Calculations on a BaSr3Ti4O12(101) slab (P4/mmm) with r²SCAN yield a γ_surf of 1.3 J m⁻².
With GGA-PBEsol, we obtain for V7In (I4/mmm) a G-modulus of 48 GPa and an elastic modulus of 132 GPa.
With r²SCAN+rVV10, we obtain for K2InBi2 (C2/m) a net spin moment of 0.0 μ_B/atom.
Calculations on ZrNiSn (P63mc) with r²SCAN yield a V/N of 18 Å³/atom. In experiments on ZrNiSn (F-43m), the volume is 19.04 Å³/atom (diffraction).
With LDA, we obtain for Hf3BN2 (Immm) a net spin moment of 0.0 μ_B/atom.
Calculations on LiSr4Ag3 (Pmm2) with r²SCAN+rVV10 yield a net spin moment of 0.0 μ_B/atom.
With r²SCAN, we obtain for a Sc2PdCu(102) slab (P4/mmm) a γ_surf of 1.3 J m⁻².
Calculations on RbSbF5 (P1) with r²SCAN with spin-orbit coupling yield a Rashba contribution to the spin texture at the conduction band edge (r2SCAN) of 0.00 % and a valley splitting at the valence band maximum (r2SCAN) of 0.000 meV.
With r²SCAN, we obtain for OsPdSb6 (Pn-3) a calculated density of 8.26 g cm⁻³, an energy above the convex hull of competing phases of -59 meV atom⁻¹, a cohesive energy Ec of 3.65 eV per atom and a density of states at the Fermi level of 0.01 per eV per atom.
Calculations on CeZrIn6 (P4/mmm) with GGA-PBEsol yield a calculated density of 8.26 g cm⁻³, an energy above the convex hull of competing phases of 0 meV atom⁻¹ and a density of states at the Fermi level of 0.87 per eV per atom.
With r²SCAN, we obtain for La2MnSb4 (P-4m2) an enthalpy of formation of -0.9 eV per atom.
Calculations on Ba7PtAl16O32 (P1) with r²SCAN0 yield a V/N of 15 Å³/atom.
Calculations on a Cl interstitial defect (Cl_i) in Pd7SnP2 (I4/mmm) with r²SCAN yield a Cl-induced change in net cell magnetic moment (one atom added) of 0.00 μB.
With r²SCAN, we obtain for WAl5 (P6322) a calculated density of 5.84 g cm⁻³, an energy above the convex hull of competing phases of -25 meV atom⁻¹, a cohesive energy Ec of 4.50 eV per atom and a density of states at the Fermi level of 0.15 per eV per atom. Measurements on WAl5 (δ, hexagonal MoAl5-type) find a density of 5.71 g/cm³ (X-ray).
Calculations on Sr2HoNbO6 (Fm-3m) with r²SCAN yield a high-frequency dielectric constant ε∞ (r2SCAN) of 4.21.
Calculations on TlLa12Ag3Ge4S28 (P3) with r²SCANh yield a calculated density of 4.97 g cm⁻³ and an energy above the convex hull of competing phases of 36 meV atom⁻¹.
Calculations on a Ni4Si5(10-10) slab (P63/mmc) (spin-paired calculation) with r²SCAN yield a workfunction of 4.9 eV.
Calculations on SrSb2S4 (P21/c) with HSE06 yield a calculated Eg^dir of 2.19 eV and a calculated energy gap including spin-orbit interaction of 2.05 eV.
Calculations on BaO3 (Aea2) with HSE06 yield an electron complexity factor (HSE06) of 0.9, a smallest principal electron effective mass (HSE06) of 1.04 m0, a largest principal electron effective mass (HSE06) of 1.52 m0, a minimum vertical separation between the two lowest conduction bands near the CBM (HSE06) of 0.32 eV, an assured Nv*K* for electrons (HSE06) of 0.9 and an assured conduction-band density of states effective mass at the HSE06 level of 1.16 m0.
Calculations on a Si substitutional on As (Si_As) in ZnAlAsSe (R3m) with r²SCAN, against HSE06's band edges yield a defect acceptor level above the valence band edge of 0.61 eV and a trap depth of the deepest defect level, relative to the nearest band edge of 0.61 eV.
Calculations on La3AgSnSe7 (P63) with r²SCAN+rVV10 yield a G-modulus of 28 GPa and an elastic modulus of 71 GPa.
Calculations on Rb2TeCl4 (I4/mmm) with r²SCAN+rVV10 yield a compression modulus of 14 GPa.
Calculations on MgScAlO4 (C2/m) with r²SCAN+rVV10 yield a V/N of 11 Å³/atom.
With r²SCAN, we obtain for HfCuSi2 (P4/nmm) a surface energy of the most stable facet and termination of 1.65 J m⁻².
With r²SCAN, we obtain for CaZn2In (Pmma) a V/N of 21 Å³/atom.
With the study of a defect (r²SCAN+rVV10, against HSE06's band edges), we obtain for a Cu interstitial defect (Cu_i) in monoclinic GeP (C2/m) a defect formation enthalpy at mid-gap EF under the growth conditions most favourable to the defect of 1.52 eV and an interstitial formation energy at mid-gap (elemental reference) of 0.81 eV.
Calculations on Ca8Ge7SiO24 (P-1) with r²SCANh yield a net spin moment of 0.0 μ_B/atom.
Calculations on a MnIn3Al8Sb12(101) slab (P1) with r²SCAN+rVV10 yield a γ_surf of 0.7 J m⁻².
With r²SCAN+rVV10, we obtain for NaHoTe2 (R-3m) a V/N of 31 Å³/atom.
Calculations on YPt3Al2 (P63/mmc) with r²SCAN yield a calculated density of 11.79 g cm⁻³, an energy above the convex hull of competing phases of -37 meV atom⁻¹, a cohesive energy Ec of 5.98 eV per atom and a density of states at the Fermi level of 0.27 per eV per atom.
With r²SCAN, we obtain for Sm5Tl2 (Ibam) a Wulff-averaged surface energy of 0.89 J m⁻², a percentage of total facet area from the dominant form in the equilibrium morphology of 22 %, a flatness of the equilibrium crystal shape of 1.04, an elongation of the equilibrium crystal habit of 1 and an ECS sphericity of 0.96.
Calculations on Gd4SiS3 (I4/mmm) with r²SCAN yield a net spin moment of 0.0 μ_B/atom.